Simulation summary

formula, space group, system, measured, functional, remark, result
hcp aluminium, "P63/mmc, #194", [0001] axis strained uniaxially by -1.6%, -, EAM (force field), -, ΔE vs. the undeformed cell 0.590 meV per atom; applied uniaxial stress (σ > 0 for tension) -0.678 GPa
C7H3F2N, "P21/m, #11", pressure: 3 GPa, -, HSE06+D3(BJ), -, calculated minimum direct band gap 4.204 eV
Nb2Re2S7Te, "Pm, #6", "uniaxial [010] strain of +1.5%, laterally clamped", -, r2SCAN+rVV10, -, reciprocal of the direction-averaged inverse hole effective mass 1.032 mₑ
C3H6N8O, "P21/c, #14", pressure: 4 GPa, -, HSE06+D3(BJ), -, calculated minimum direct band gap 4.048 eV
cinnabar-type cadmium(II) telluride, -, -, CdTe (F-43m): volume = 34.01 Å³/atom (diffraction), LDA, -, atomic volume 29.5 Å³/atom
Ba6Bi3N2, "I4/mmm, #139", [110] axis strained uniaxially by +1%, -, PBEsol, -, density of electronic states g(E) within roughly 0.4 eV on either side of the Fermi level 1.133 states/eV per atom; ΔE vs. the undeformed cell 0.576 meV per atom; applied uniaxial stress (σ > 0 for tension) 0.420 GPa
Ba3CaGe2O9, "P-3m1, #164", -, -, MACE-MPA-0 (machine-learned potential), -, bulk modulus B 96 GPa
Fe2In, P-3m1, -, -, r²SCAN, -, bulk modulus B 130 GPa
MgZn6Se5Te2, "R3m, #160", (0001) in-plane biaxial strain of -1.6%, -, HSE06, -, calculated minimum direct band gap 1.190 eV
Mn3Pt2Fe3, "R-3m, #166", pressure: 4.5 GPa, -, HISS, not the ground state, calculated electronic band gap 0.00 eV
MgBe3Se4, "P-43m, #215", -, -, HSE06, -, calculated electronic band gap 3.63 eV
BaSc2HfO6, "P4/mmm, #123", -, -, r²SCAN, -, atomic volume 12.9 Å³/atom
hcp Hf, P63/mmc, -, -, LDA, doubtful, Fermi velocity averaged over the Fermi surface 3.364 10⁵ m/s
Sr2Li2STeF2, "P4mm, #99", -, -, HSE06, -, calculated electronic band gap 3.16 eV
VCrFe4Pt18, I4/mmm, -0.8% biaxial strain in the (001) plane, -, PET-OMat-S (machine-learned potential), not the ground state, ΔE vs. the undeformed cell 1.423 meV per atom; average in-plane stress (σ_xx + σ_yy)/2 (tensile > 0) -1.950 GPa
cadmium metatitanate, "Pna21, #33", -, "a = 5.417, b = 5.348, c = 7.615 Å (diffraction, on the paper's own axes); CdTiO3 (orthorhombic, Pnma): density = 6.5 g/cm³ (298 K)", PBEsol, -, lattice constant a 5.418 Å; lattice parameter b 5.291 Å; unit-cell edge length c 7.650 Å; crystallographic density D_x 6.309 g/cm3; mean nearest-neighbour distance 1.969 Å; shortest Ti–neighbor distance in the first coordination shell 1.889 Å
selenium(VI) oxide, "Cmcm, #63", pressure: 2 GPa, -, HSE06+D3, -, calculated minimum direct band gap 3.997 eV
Ca3ScNSb2, "Immm, #71", -, -, MACE-MPA-0 (machine-learned potential), -, heat of formation -1.18 eV per atom
TaWS3Se, "P3m1, #156", -, -, PBEsol, doubtful: it includes the strain energy of another functional's geometry, heat of formation -0.97 eV per atom
Al3PAsSb, P3m1, -, -, PBEsol, -, electron effective mass m* 0.37 mₑ
MnCoBi3, "Cmmm, #65", -, -, PBEsol, -, density of electronic states g(E) within roughly 0.2 eV on either side of the Fermi level 0.604 states/eV per atom; spin polarisation in the vicinity of the Fermi level -9.18 %; maximum spin magnetic moment on a single atom 3.533 μB
MgZnSSe, "Pm, #6", (001) in-plane biaxial strain of -0.8%, -, DD-r2SCANH, -, calculated minimum direct band gap 3.744 eV
PtAg, "R-3m, #166", -, -, PET-OMat-S (machine-learned potential), -, atomic volume 16.4 Å³/atom
TiNb6C2N5, "Imm2, #44", -, -, SevenNet-0 (machine-learned potential), -, atomic volume 11.0 Å³/atom
Pb2Cd6S7Se, "P3m1, #156", -, -, SevenNet-0 (machine-learned potential), without LO-TO splitting, highest-frequency Γ mode without LO–TO splitting 267 cm^-1
C9H7P3, "P-1, #2", -, -, rVV10, -, heat of formation 0.20 eV per atom
Mg2ZrCu, P4/mmm, -, -, EAM (force field), -, θ_D from elastic constants 335.2 K
carbon dioxide, "Pnma, #62", -, -, rev-vdW-DF2, -, electron effective mass m* 0.77 mₑ
W4IrRh3, Fmm2, -, -, AM05, doubtful: it includes the strain energy of another functional's geometry, heat of formation -0.21 eV per atom
Ge5CdSe4Te2, Pmm2, -, -, PBEsol, -, reflectance at 589 nm 56.25 %; refractive index at a wavelength of 589 nm 3.639; k at 589 nm 3.428; refractive index at a wavelength of 193 nm 0.846; k at 193 nm 2.228
Pt5Cu2Al7, "Cmmm, #65", (001) in-plane biaxial strain of -0.8%, -, r²SCAN, -, largest Cu–ligand distance in the first coordination shell 2.877 Å; strain perpendicular to the (001) plane 1.056 %
Sc3BiS2, "Immm, #71", -, -, r²SCAN, -, heat of formation -1.57 eV per atom